Computed values

crystal; symmetry; system; functional; remark; result; lab value
alpha-SrSiO3; C2/c; Cu substituting for Si (site 2 of 2), 1 in 6; PBEsol+U; doubtful: the moment doesn't fit the electron count, so bands are partly filled on this k-mesh; "calculated largest eigenvalue gap in the neighborhood of the Fermi level 3.874 eV; calculated HOMO-LUMO energy gap ΔEHL 0.017 eV"; -
InGa6As7; R3; -; B1WC; -; "calculated largest eigenvalue gap in the neighborhood of the Fermi level 1.081 eV; calculated HOMO-LUMO energy gap ΔEHL 1.081 eV"; -
P4N6O; #58; -; GW (G₀W₀@PBE); -; "calculated largest eigenvalue gap in the neighborhood of the Fermi level 6.285 eV; calculated HOMO-LUMO energy gap ΔEHL 6.285 eV"; -
MgCdZnS3; #8; neutral H interstitial, 36-atom cell; HSE06 hybrid DFT; -; "calculated largest eigenvalue gap in the neighborhood of the Fermi level 1.806 eV; calculated HOMO-LUMO energy gap ΔEHL 0.858 eV; total spin moment ms of the cell 1 Bohr magnetons; largest single-site spin moment (m_max) 0.163 Bohr magnetons"; -
Na2SrSnCl6; R3; neutral Sr-on-Na antisite (site 1 of 2), 30-atom cell; HSE06 hybrid DFT; -; "calculated largest eigenvalue gap in the neighborhood of the Fermi level 2.213 eV; calculated HOMO-LUMO energy gap ΔEHL 1.800 eV; total spin moment ms of the cell 1 Bohr magnetons; largest single-site spin moment (m_max) 0.397 Bohr magnetons"; -
CuCdAlS3; #8; -; optPBE-vdW; -; "calculated largest eigenvalue gap in the neighborhood of the Fermi level 0.855 eV; calculated HOMO-LUMO energy gap ΔEHL 0.855 eV"; -
lutetium aluminum garnet (Lu3Al5O12); -; Ti dopant on a Lu site, 1 in 12; AM05; doubtful; calculated largest eigenvalue gap in the neighborhood of the Fermi level 3.118 eV; undoped Lu3Al5O12 (Ia-3d): optical gap 7.28 eV (8 K, host exciton peak)
CuPN2; I-42d; Sn substituting for Cu, 1 in 8; DFT (PBEsol); -; "calculated largest eigenvalue gap in the neighborhood of the Fermi level 0.452 eV; calculated HOMO-LUMO energy gap ΔEHL 0.000 eV"; -